Computed values

With DFT (PBE), we obtain for Cu2H2OS (Pm, No. 6) a volume of 11.9 Å³ per atom.

Calculations on Y2Sc5BN8 (P3m1, No. 156) (at 9 GPa) with DFT (PBE) yield a volume of 13.5 Å³ per atom.

With PBE+U, we obtain for Ni2CrO5 (Cmcm) a formation energy of -1.29 eV per atom.

Calculations on TaTiAl6 (P-6m2, No. 187) with DFT (PBEsol) yield a density of 5.171 g/cm³, a mean distance to the nearest neighbour of 2.772 Å, a lattice constant a of 5.567 Å, a lattice constant c of 4.674 Å and a mean distance from the Ti site to its 12 nearest neighbours of 2.811 Å.

With MACE-MPA-0 (machine-learned potential), we obtain for SrPbZr2O6 (Pmm2, No. 25) a volume of 15.1 Å³ per atom.

With MACE-MPA-0 (machine-learned potential), we obtain for CrReS6 (P4/m, No. 83) a formation energy of -0.03 eV per atom.

With vdW-DF-cx, we obtain for a sheet of Pb2SSe (+1% uniaxial strain along a shortest lattice vector) (remark: doubtful) an electron affinity of 3.22 eV.

With DFT-LDA, we obtain for ZrMoSi4 (P2, No. 3) a computed band gap of 0.00 eV.

Calculations on Mo2S3Te (P-6m2) (P3m1 order with 12% unlike pairs) with rev-vdW-DF2 yield a volume of 19.5 Å³ per atom.

With DFT (PBE), we obtain for MnCoPd3Ni3 (P-4m2) (-3% biaxial strain in the (001) plane, other dimensions held) a magnetic moment of 1.08 μB per atom.

With r2SCAN+rVV10, we obtain for K5NBr2 (P4/mmm, No. 123) (at 2 GPa) (remark: doubtful) a density of states within about 0.2 eV of the Fermi level of 0.099 states/eV per atom.

With r2SCAN meta-GGA, we obtain for a sheet of InGaS2 (-0.5% biaxial strain in its plane) a lowest optical phonon at the zone centre (negative if imaginary) of 56.98 cm⁻¹.

Calculations on ZrPtS2Se2 (C2/m) with DFT-LDA yield a volume of 20.1 Å³ per atom.

With vdW-DF, we obtain for Ga2YBN4 (Pm, No. 6) an electron effective mass of 0.23 electron masses.

With DFT (PBEsol), we obtain for FeMnB (Ima2, No. 46) a volume of 8.5 Å³ per atom.

Calculations on copper metasilicate (Pmn21, No. 31) with PBE+D3(BJ) yield a lattice constant a of 2.847 Å, a lattice constant c of 9.566 Å, a density of 3.804 g/cm³, a mean distance to the nearest neighbour of 1.667 Å, a shortest distance from Cu to its first shell of neighbours of 1.804 Å and a longest distance from Cu to its first shell of neighbours of 1.860 Å.

With DFT (PBE), we obtain for TiPt3Si3Ge (Pm) (+2% uniaxial strain along [010]) a density of states within about 0.2 eV of the Fermi level of 0.539 states/eV per atom, an energy relative to the unstrained cell of 2.086 meV/atom and a uniaxial stress, positive in tension of 2.186 GPa.

Calculations on Pt3Ag (Cmmm, No. 65) with r2SCAN meta-GGA yield a density of states within about 0.2 eV of the Fermi level of 0.806 states/eV per atom.

Calculations on wurtzite MgSe (P63mc) with PET-OMat-S (machine-learned potential) yield a volume of 27.0 Å³ per atom.

With DFT-LDA, we obtain for IrMn (P4/mmm, No. 123) (uniaxial strain ∥ [110]: -3%) (remark: doubtful) a largest spin moment on one atom of 0.690 μB and an energy relative to the unstrained cell of 14.50 meV/atom.

With DFT (PBEsol), we obtain for Zr2CN (R-3m, No. 166) (under biaxial strain of -1% in the (0001) plane) a density of states within about 0.2 eV of the Fermi level of 0.251 states/eV per atom, a mean Fermi velocity of 8.128 10⁵ m/s, an energy relative to the unstrained cell of 4.112 meV/atom and a mean in-plane stress, positive in tension of -5.391 GPa.

When KLaTe2 (R-3m) is measured, a = 4.666, c = 24.411 Å (diffraction). With DFT (PBEsol), we obtain for KLaTe2 (R-3m, No. 166) a lattice constant a of 4.644 Å, a lattice constant c of 24.20 Å, a density of 4.774 g/cm³ and a mean distance to the nearest neighbour of 3.283 Å.

Calculations on Ru2CoAg (Pmmm) with MACE-MPA-0 (machine-learned potential) yield a shear modulus (Hill average) of 67.52 GPa, a Young's modulus (Hill average) of 179.7 GPa, a Poisson's ratio (Hill average) of 0.331, a longitudinal speed of sound in a polycrystal of 4.974 km/s, a transverse speed of sound in a polycrystal of 2.500 km/s and an elastic Debye temperature of 344.9 K.

Calculations on YSc4GaN6 (Cmmm, No. 65) with r2SCAN meta-GGA yield an electron effective mass of 0.30 electron masses.

With DFT (PBEsol), we obtain for In2PAs (Pmn21, No. 31) a formation energy of -0.19 eV per atom.

With DFT (PBEsol), we obtain for Ba2HfO4 (I4/mmm) (remark: without LO-TO splitting) a highest zone-center phonon of 544 cm⁻¹.

With DFT (PBE), we obtain for WSe3 (P4/nmm) (remark: doubtful: it includes the strain energy of another functional's geometry) a formation energy of 0.17 eV per atom.

Calculations on FeCoNi2 (Cm, No. 8) with DFT-LDA (remark: doubtful) yield a density of states within about 0.2 eV of the Fermi level of 1.041 states/eV per atom and a spin polarisation near the Fermi level of -48.73 %.

Calculations on Zn2SiMoO7 (Cm, No. 8) with DFT (PBEsol) yield an electron effective mass of 4.29 electron masses.

Calculations on ZnHgSeTe (P3m1) with DFT (PBE) yield a lowest optical phonon at the zone centre (negative if imaginary) of 28.83 cm⁻¹.

With HSE06 hybrid DFT, we obtain for a nanosheet of GeSSe (in-plane uniaxial ε = -2.4%, ⊥ shortest lattice translation) (remark: doubtful) an electron affinity of 5.59 eV.

With PBE+D3(BJ), we obtain for Ga2TeSe (P-6m2, No. 187) (uniaxial strain ∥ [1-100]: -3%) a mean transverse strain of 0.744 %.